Simulation summary

According to SCAN, the (11-20) Cd₂HgS₃ surface (space group P3m1) (t_film = 6.2 Å) (remark: doubtful: it includes the strain energy of another functional's geometry) has a specific surface energy of 0.42 J/m^2.
At the HSE06 level, a neutral Cu-on-Nb antisite (14-fold site) in Nb3Ru4Cu (space group I4/mmm) (32-atom cell) shows a density of states within about 0.4 eV of the Fermi energy of 0.277 states/eV per atom.
At the r2SCAN level, Ti₂Sn (space group Cmcm) shows a lattice parameter a of 3.593 Å, a cell length b of 13.82 Å and a unit-cell edge length c of 4.422 Å.
According to LDA, Ga₄AlN₂P₃ (space group R3m) has a density of states within about 0.2 eV of the Fermi energy of 0.060 states/eV per atom.
At the rev-vdW-DF2 level, a neutral Cl vacancy in TcF2Cl2 (space group Cmmm) (30-atom cell) shows a density of states within about 0.4 eV of the Fermi energy of 0.900 states/eV per atom.
According to r2SCAN, CaCu₃Sn₄O₁₂ (space group Im-3) has a highest spin moment of any atom of 0.675 μ_B.
According to r2SCAN, neutral interstitial scandium in Sc₅Sb₄Se (space group Immm) (supercell of 30 atoms) has a density of states within about 0.4 eV of the Fermi energy of 0.470 states/eV per atom.
At the PBEsol level, Sm₂Mo₂C₃ (space group C2/m) shows an average volume per atom of 15.4 A^3/atom.
According to LDA, B4TeSe3S4 (space group P1) has an average volume per atom of 21.5 A^3/atom.
According to HSE06, a neutral vacancy on the selenium sublattice in KAuCdSe₂ (space group P-1) (supercell of 30 atoms) has a theoretical max. energy gap near E_F of 2.380 eV and a theoretical energy gap between occupied and unoccupied states of 2.380 eV.
At the r2SCAN level, a neutral Sb vacancy in Au2InSn2Sb (space group R3m) (24-atom cell) shows a mean outward displacement of first-shell atoms from the defect site of -0.095 Å and a largest host-atom relaxation distance of 0.213 Å.
At the r2SCAN level, Mn₂Fe₂Ni₃ (space group Imm2) shows a net magnetic moment μ of 2.14 μB/atom.
At the r2SCAN level, a thin (010)-oriented layer of Ta₅Sn (t_film ≈ 14 Å, surface ∥ parent {110}_cubic) shows a work function φ of 5.00 eV.
According to BLYP+D3, BaSeAs₂O₈ (space group C2/m) has an average volume per atom of 15.8 A^3/atom.
According to r2SCAN+rVV10, the (11-20) BaAlSnH surface (space group P3m1) (t_film = 9.1 Å) (remark: doubtful: it includes the strain energy of another functional's geometry) has a specific surface energy of 0.91 J/m^2.
At the HSE06 level, Fe8Zn (space group I4/mmm) shows a density of states within about 0.4 eV of the Fermi energy of 0.399 states/eV per atom, a spin polarization near the Fermi level of -43.67 % and a highest spin moment of any atom of 2.962 μ_B.
According to r2SCAN, ScMn6Ge6 (space group P6/mmm) has a density of states within about 0.4 eV of the Fermi energy of 0.392 states/eV per atom, a spin polarization near the Fermi level of -17.08 % and a highest spin moment of any atom of 2.439 μ_B. Experiment gives ScMn6Ge6 (P6/mmm) an ordered moment of 1.94 μB (for Mn, 300 K, neutron powder diffraction).
At the HSE06 level, the (11-20) RuB surface (space group P-6m2) (t_film = 5.7 Å) (remark: doubtful: it includes the strain energy of another functional's geometry) shows a specific surface energy of 3.19 J/m^2.
At the r2SCAN level, silicon on the arsenic site (site 2 of 2) in Cs₂Mo₃As₃ (space group P-6m2) (1 out of 12) shows a density of states within about 0.4 eV of the Fermi energy of 0.510 states/eV per atom.
At the r2SCAN level, La₃AuAl₃Si₂ (space group P-62m) shows an average volume per atom of 22.7 A^3/atom.
According to WC, a neutral vacancy on the sulfur sublattice in PdPt₃S₄ (space group P4₂/m) (32-atom cell, chemical potentials of the pure elements) (remark: doubtful: it includes the strain energy of another functional's geometry) has an energy of formation of 3.74 eV.
According to LDA, the (010) HgZn₂Te₃ surface (space group Imm2) (t_film = 19.7 Å) has a VBM depth below vacuum of 5.17 eV.
At the vdW-DF-cx level, Sn substituting for Zn in Sc3Cu2Zn (space group P4/mmm) (1 in 4) shows a density of states within about 0.4 eV of the Fermi energy of 0.813 states/eV per atom.
According to LAK, Pb₁₀TeSSe₈ (space group P-1) (remark: doubtful: it includes the strain energy of another functional's geometry) has a formation energy of -0.67 eV/atom.
According to PBEsol+DMFT, Cu₂ZnO₄ (space group I4₁/amd) (remark: not the ground state) has a max. long-lived d moment (PM state) of 1.636 μ_B and a max. instantaneous d moment of 1.715 μ_B.
According to HSE06, a neutral vacancy on the selenium sublattice (site 5 of 5) in Mo₄SSe₅Te₂ (space group P1) (24-atom cell, chemical potentials of the pure elements) (remark: doubtful: it includes the strain energy of another functional's geometry) has an energy of formation of 3.24 eV.
According to r2SCAN, cadmium on the aluminum site (3-fold site) in Ga₂AlN₂As (space group P3m1) (1 out of 6) has a density of states within about 0.4 eV of the Fermi energy of 0.071 states/eV per atom.
At the rVV10 level, TaSn₃S₆Se₂ (space group Pm) shows an average volume per atom of 24.3 A^3/atom.
According to r2SCAN+SOC, Bi substituting for Sn in Ta3Sn (space group Pm-3n) (25% Bi) has a density of states within about 0.4 eV of the Fermi energy of 0.862 states/eV per atom.
According to PBEsol, HfZrAl (space group P6₃/mmc) has a formation energy of -0.32 eV/atom.
According to rev-vdW-DF2, Sn₃GeP₄ (space group C2/m) has an average volume per atom of 25.6 A^3/atom.
At the HSE06 level, a neutral iridium antisite on the tin site in Sr₅IrSnN₂ (space group P4/mmm) (supercell of 36 atoms) (remark: not the ground state) shows a total magnetic moment per cell of 9.603 μ_B and a highest spin moment of any atom of 0.859 μ_B.